Computed values

- tetragonal Sc2TiAlO6 (P4/mmm, tetragonal): PBEsol mean atomic volume 10.2 Å³ per atom
- monoclinic Ru3NiGeSi3 (Pm, monoclinic): r²SCAN mean atomic volume 13.4 Å³ per atom
- tetragonal lithium titanium silicate (Li2TiSiO5) (P4/nmm, tetragonal), under biaxial strain of +1.5% in the (001) plane: PBE mean atomic volume 10.6 Å³ per atom
- trigonal Cu3In (P-3m1, trigonal): PET-MAD-S 1.6 (machine-learned potential) mean atomic volume 14.6 Å³ per atom
- hexagonal Rh5B4 (P6_3/mmc, hexagonal), -0.5% uniaxial strain parallel to [11-20]: PET-OMAD-S (machine-learned potential) mean atomic volume 10.6 Å³ per atom; vs measured: unstrained Rh5B4 (P63/mmc): volume 10.72 Å³/atom (diffraction)
- rhombohedral HfZrMo4N6 (R3, rhombohedral), under biaxial strain of -0.8% in the (0001) plane: PET-OMat-S (machine-learned potential) mean atomic volume 10.6 Å³ per atom
- trigonal PbSiCSn (P3m1, trigonal), pressurized to 4.5 GPa: rev-vdW-DF2 mean atomic volume 20.1 Å³ per atom
- orthorhombic SnSiO4 (Cmmm, orthorhombic), under biaxial strain of -1% in the (001) plane: PET-MAD-S 1.6 (machine-learned potential) mean atomic volume 9.7 Å³ per atom